First-principles data

MgSi [P-1, triclinic], Pb incorporated on the Mg sublattice (Pb_{Mg}) (site 2 of 3), 1 in 18
functional: RPBE+D3
density of states within about 0.4 eV of the Fermi energy: 0.295 states/eV per atom

Rb4Au7Sn2 [R-3m]
functional: PBEsol
density of states within about 0.4 eV of the Fermi energy: 0.261 states/eV per atom

Hf2CN [R-3m], P substituting for C, 25% P
functional: r2SCAN
density of states within about 0.4 eV of the Fermi energy: 0.232 states/eV per atom

Cu2HfP2 [P-3m1, trigonal]
functional: PBEsol
density of states within about 0.4 eV of the Fermi energy: 0.149 states/eV per atom

PtPdSi [I-4m2, tetragonal], neutral Pd vacancy (V_{Pd}), 24-atom cell
functional: r2SCAN
density of states within about 0.4 eV of the Fermi energy: 0.383 states/eV per atom

Ir3Co5 [Fmm2, orthorhombic], Au incorporated on the Ir sublattice (Au_{Ir}) (site 1 of 2), under -3.6% of biaxial strain in the (100) plane ({11-20} on the underlying hexagonal axes), 16.7% Au
functional: revTPSS
density of states within about 0.4 eV of the Fermi energy: 1.074 states/eV per atom
spin polarization P close to the Fermi level: -17.65 %
total spin magnetic moment of the cell: 17.39 μB
largest single-site spin moment (m_max): 1.774 μB

TaSn2Se6, two-dimensional (2D) nanosheet
functional: PBEsol
density of states within about 0.4 eV of the Fermi energy: 0.257 states/eV per atom

TaWS2Se2 [P-6m2, hexagonal], neutral Ta on the W site (Ta_{W}), 24-atom cell
functional: PBE+D3(BJ)
density of states within about 0.4 eV of the Fermi energy: 0.459 states/eV per atom

ZnSnBi2 [R3m]
functional: WC
density of states within about 0.4 eV of the Fermi energy: 0.205 states/eV per atom

YRu3B2 [P6/mmm, hexagonal], Lu incorporated on the Y sublattice (Lu_{Y}), 25% Lu
functional: r2SCAN
density of states within about 0.4 eV of the Fermi energy: 0.635 states/eV per atom

HfTaCN [R3m, rhombohedral], neutral N vacancy (V_{N}), 28-atom cell
functional: PBE
density of states within about 0.4 eV of the Fermi energy: 0.321 states/eV per atom

zirconium monotelluride [P-6m2, hexagonal], Ti incorporated on the Zr sublattice (Ti_{Zr}), 12.5% Ti
functional: PBE
density of states within about 0.4 eV of the Fermi energy: 0.337 states/eV per atom

NbW2MoSe8 [P-6m2, hexagonal], neutral Mo on the W site (Mo_{W}), 36-atom cell
functional: r2SCAN+D3(BJ)
density of states within about 0.4 eV of the Fermi energy: 0.226 states/eV per atom

palladium silicide [P31m, trigonal], neutral H at an interstitial site (H_{i}), 27-atom cell
functional: PBE
density of states within about 0.4 eV of the Fermi energy: 0.165 states/eV per atom

ScAl2Ru3 [P-3m1, trigonal]
functional: LAK
density of states within about 0.4 eV of the Fermi energy: 0.771 states/eV per atom

In2AlN2As [Pm, monoclinic], Zn incorporated on the Al sublattice (Zn_{Al}) (site 1 of 2), 1 in 4
functional: PBE
density of states within about 0.4 eV of the Fermi energy: 0.082 states/eV per atom

niobium disulfide [P63/mmc, hexagonal], neutral S interstitial (S_{i}), 24-atom cell
functional: PBE+D3(BJ)
remark: doubtful
density of states within about 0.4 eV of the Fermi energy: 0.437 states/eV per atom

rock-salt YSe [Fm-3m], neutral H interstitial, 32-atom cell
functional: PBEsol
density of states within about 0.4 eV of the Fermi energy: 0.479 states/eV per atom

Nb2CP MAX phase
functional: rSCAN
density of states within about 0.4 eV of the Fermi energy: 0.328 states/eV per atom

TiTaNb4N6 [P3m1]
functional: r2SCAN
density of states within about 0.4 eV of the Fermi energy: 0.264 states/eV per atom

Ag3Pb3AuSb [Pmm2], Zn substituting for Sb, 1 in 4
functional: PBEsol
density of states within about 0.4 eV of the Fermi energy: 0.385 states/eV per atom

In2Cu [Fm-3m, cubic], neutral In vacancy (V_{In}), 24-atom cell
functional: PW91
density of states within about 0.4 eV of the Fermi energy: 0.392 states/eV per atom

MgAl [Pmma, orthorhombic]
functional: AM05
density of states within about 0.4 eV of the Fermi energy: 0.399 states/eV per atom
maximum zone-centre phonon frequency ω_max of the modelled cell: 309.3 cm-1
enthalpy of mixing ΔH_mix with respect to pure P63/mmc magnesium and P63/mmc aluminum: 16.93 meV atom⁻¹

HfTa2C3 [Cmcm, orthorhombic]
functional: PBEsol
remark: doubtful
density of states within about 0.4 eV of the Fermi energy: 0.283 states/eV per atom

Al3In [I4/mmm], Pb substituting for Al (site 2 of 2), 1 in 24
functional: PBE
density of states within about 0.4 eV of the Fermi energy: 0.445 states/eV per atom

ordered Sn0.25Ge0.625Si0.125 [P3m1, trigonal], P incorporated on the Ge sublattice (P_{Ge}) (site 1 of 5), 5% P
functional: AM05
remark: doubtful
density of states within about 0.4 eV of the Fermi energy: 0.157 states/eV per atom

InGaSbAs [R3m, rhombohedral], Cd incorporated on the In sublattice (Cd_{In}), 1 in 7
functional: r2SCAN
remark: doubtful
density of states within about 0.4 eV of the Fermi energy: 0.149 states/eV per atom

TiFe6Ge6 [P6/mmm, hexagonal]
functional: PBE
density of states within about 0.4 eV of the Fermi energy: 0.880 states/eV per atom
spin polarization P close to the Fermi level: -16.76 %
largest single-site spin moment (m_max): 1.852 μB
measured: ordered moment = 1.68 μB (for Fe, 2 K, powder neutron diffraction)

CeLaRu4 [F-43m]
functional: LAK
density of states within about 0.4 eV of the Fermi energy: 1.207 states/eV per atom

TiCrB4 [P6/mmm, hexagonal]
functional: PBEsol
density of states within about 0.4 eV of the Fermi energy: 0.503 states/eV per atom
spin polarization P close to the Fermi level: 33.01 %
largest single-site spin moment (m_max): 1.014 μB

Zr2CN [P-3m1, trigonal], B incorporated on the C sublattice (B_{C}) (site 2 of 2), 1 in 9
functional: LDA
density of states within about 0.4 eV of the Fermi energy: 0.238 states/eV per atom

HfTiVN3 [P3m1, trigonal], neutral Ti on the Hf site (Ti_{Hf}), 24-atom cell
functional: LDA
density of states within about 0.4 eV of the Fermi energy: 0.470 states/eV per atom